With GGA-PBEsol, we obtain for ordered Cs$_{0.2}$K$_{0.8}$H [C2/m] a volume of 23.8 Å³/atom. With r2SCAN+rVV10, we obtain for GeHfO$_8$Si$_2$ [Cmmm] a volume of 9.3 Å³/atom. With GGA-PBEsol, we obtain for Cd$_3$OSeTe$_4$Zn$_3$ [Cm] a volume of 26.6 Å³/atom. Calculations on Cd$_2$Pb$_4$Se$_5$Te [P$\bar{3}$m1] ((0001) plane strained biaxially by +0.75%) with PET-MAD-S 1.6 (machine-learned potential) yield a volume of 28.4 Å³/atom. Calculations on AuLaMgPt [R3m] with WC yield a volume of 21.8 Å³/atom. With PET-MAD-S 1.6 (machine-learned potential), we obtain for Al$_2$As$_2$InP [P3m1] a volume of 23.8 Å³/atom. Measurements on unstrained NiO4W (P2/c) find a volume of 10.65 Å³/atom (diffraction). With HSE, we obtain for monoclinic NiO$_4$W ((001) plane strained biaxially by +2%) (remark: not the ground state) a volume of 11.0 Å³/atom. Calculations on ScZn$_2$ [P6/mmm] with LDA yield a volume of 16.0 Å³/atom.